First-principles data

At the DFT-PBE level, substitutional Ga on the Ir site (Ga_Ir) in rutile IrO2 (site fraction 1/8) (remark: doubtful: it includes the strain energy of another functional's geometry) shows a substitution energy of -2.29 eV.
According to DFT (LDA), trigonal Al1 In2 N1 Sb2 (P3m1, No. 156) has an electronic density of states near the Fermi level (within about 0.4 eV) of 0.235 states/eV per atom.
At the DFT-PBEsol level, monoclinic Ge1 O4 Si1(001) surface (P21, No. 4) (thickness t = 21.1 Å) shows an ionisation energy of 8.07 eV.
At the hybrid DFT (HSE06) level, monoclinic As3 Nb2 P1(010) surface (Cm, No. 8) (thickness t = 6.7 Å) (remark: doubtful) shows a work function of 4.71 eV.
According to DFT (LDA), the (110) surface of SnSeS (Imma) (13.5 Å film) (remark: doubtful: it includes the strain energy of another functional's geometry) has a surface formation energy of 0.43 J m-2.
At the PW91 level, CuAl2-type AgIn2(101) surface (thickness t = 11.1 Å) (remark: doubtful: it includes the strain energy of another functional's geometry) shows a surface formation energy of 0.44 J m-2.
At the PBE+D3(BJ) level, As1 In1 (remark: doubtful) shows an arithmetic mean of the Voigt and Reuss shear moduli of 12.30 GPa, a VRH-averaged elastic modulus E of 34.30 GPa, a C11 of 69.42 GPa, a C12 of 46.22 GPa, a C44 of 12.80 GPa and an isotropic Poisson ratio (VRH) of 0.394. In experiments on it, the shear modulus is 29.5 GPa (isotropic average of measured elastic constants), the Young's modulus is 76 GPa (polycrystal), the C11 is 83.3 GPa (cubic, 298 K), the C12 is 45.26 GPa, the C44 is 39.59 GPa (single crystal, 293 K) and the Poisson's ratio is 0.28 (polycrystal).
According to DFT-PBE, monoclinic Co1 Fe1(100) surface (C2/m, No. 12) (thickness t = 8.5 Å) has a total magnetic moment per atom of 2.29 μB/atom.
At the DFT-PBEsol level, a neutral Cl vacancy (V_Cl) in tetragonal YOCl (24-atom host supercell) shows a maximum site-projected spin moment of 0.123 μB.
According to DFT (LDA), hexagonal Mg1 N2 Sn1(11-20) surface (P-6m2, No. 187) (thickness t = 3.7 Å) has an ionisation energy of 5.15 eV.
According to PBE+D3(BJ), a two-dimensional (2D) nanosheet of trigonal Br1 Cd1 I1 (P3m1, No. 156) (layer number N = 1) (remark: doubtful) has an electron affinity (EA) of 3.91 eV.
At the MACE-MPA-0+D3(BJ) (machine-learned potential) level, cubic Ag2O (Pn-3m) shows a V/N of 18.1 Å³/atom. Experiment gives it a volume of 17.98 Å³/atom (diffraction).
According to HSE06@PBE, a neutral S vacancy (V_S) in a sheet of S2 W1 (36-atom host supercell) has an electron affinity (EA) of 4.02 eV.
At the HSE06@PBE level, the (11-20) surface of InAlPAs (R3m) (6.2 Å film) shows a computed energy band gap of 1.13 eV.
According to DFT-PBE, PtPb (P63/mmc) has an electronic density of states near the Fermi level (within about 0.2 eV) of 0.442 states/eV per atom and a mean Fermi speed of 8.637 10⁵ m/s.
According to PET-MAD-S 1.6+D3(BJ) (machine-learned potential), wurtzite AlP (P63mc, No. 186) has a heat of formation of -0.71 eV atom⁻¹. Experiment gives AlP (F-43m) a formation enthalpy of -160 kJ/mol (298 K, thermochemical tables).
According to DFT-PBEsol, orthorhombic Hf3 N5 Zr2(010) surface (Immm, No. 71) (thickness t = 4.5 Å) has an electronic density of states near the Fermi level (within about 0.2 eV) of 0.420 states/eV per atom.
According to SevenNet-l3i5 (machine-learned potential), tetragonal Au2 Pb1 (I41/amd, No. 141) (remark: doubtful) has a V/N of 22.4 Å³/atom. As measured, Au2 Pb1 (Fd-3m) has a volume of 20.75 Å³/atom (diffraction).
At the r²SCAN+D3(BJ) level, a sheet of Al2SeS (P3m1) (2 layers) shows an electron affinity (EA) of 4.02 eV.
At the DFT (LDA) level, a neutral W vacancy (V_W) (site 1 of 2) in trigonal Mo1 N2 W1 (P3m1, No. 156) (32 atoms per supercell, pure elements as reference) shows a formation energy of 0.74 eV.
At the DFT-PBEsol level, hexagonal Co1 Pd1(11-20) surface (P-6m2, No. 187) (thickness t = 4.0 Å) shows a ⟨d_NN⟩ of 2.392 Å, a slab thickness d between the centres of the outermost atoms of 2.744 Å and a shortest nearest-neighbor distance of 2.164 Å.
At the PBEsol+D3 level, the (001) surface of rutile SnO2 (P42/mnm) (8.0 Å film) shows an electron affinity (EA) of 5.84 eV. As measured, SnO2 (P42/mnm) has an electron affinity of 4.8 eV.
According to DFT-PBEsol, hexagonal Mo2 N5 Ta1 W2 (P-6m2, No. 187) has an electronic density of states near the Fermi level (within about 0.4 eV) of 0.499 states/eV per atom.
According to PET-MAD-S 1.6 (machine-learned potential), orthorhombic Mo1 Si6 W2(001) surface (C222, No. 21) (thickness t = 13.2 Å) has a surface formation energy of 1.87 J m-2.
According to RPBE+D3, rocksalt LiCl has a static dielectric constant of 21.4. As measured, it has a static permittivity of 10.62 (at 166 kHz).
According to DFT-PBEsol, orthorhombic O2 Ti1(010) surface (Pnma, No. 62) (thickness t = 7.5 Å) has a ⟨d_NN⟩ of 1.809 Å, a slab thickness d between the centres of the outermost atoms of 6.010 Å and a shortest nearest-neighbor distance of 1.802 Å.
At the DFT-PBE level, the (110) surface of Na2HgO2 (I4/mmm) (4.9 Å film) shows an electron affinity (EA) of 2.69 eV.
According to DFT (LDA), a neutral Ni interstitial in LaNiSi (I41md) (30-atom cell) has an electronic density of states near the Fermi level (within about 0.4 eV) of 0.686 states/eV per atom.
According to DFT-PBE, ThCr2Si2-type LaPd2As2(100) surface (thickness t = 4.3 Å) has a surface formation energy of 0.84 J m-2.
At the SevenNet-0 (machine-learned potential) level, a two-dimensional (2D) nanosheet of Pb2 S1 Se5 Sn2 (remark: doubtful: it includes the strain energy of another functional's geometry) shows a heat of formation of -0.38 eV atom⁻¹.
At the PET-OMat-S (machine-learned potential) level, a neutral Sn vacancy (V_Sn) (3-fold site) in trigonal Ge1 S1 Sn2 Te2 (P3m1, No. 156) (24 atoms per supercell, pure elements as reference) shows a formation energy of 0.55 eV.
At the DFT (r2SCAN) level, tetragonal Al3 Ru2(001) surface (I4/mmm, No. 139) (thickness t = 21.4 Å) shows a work function of 3.27 eV.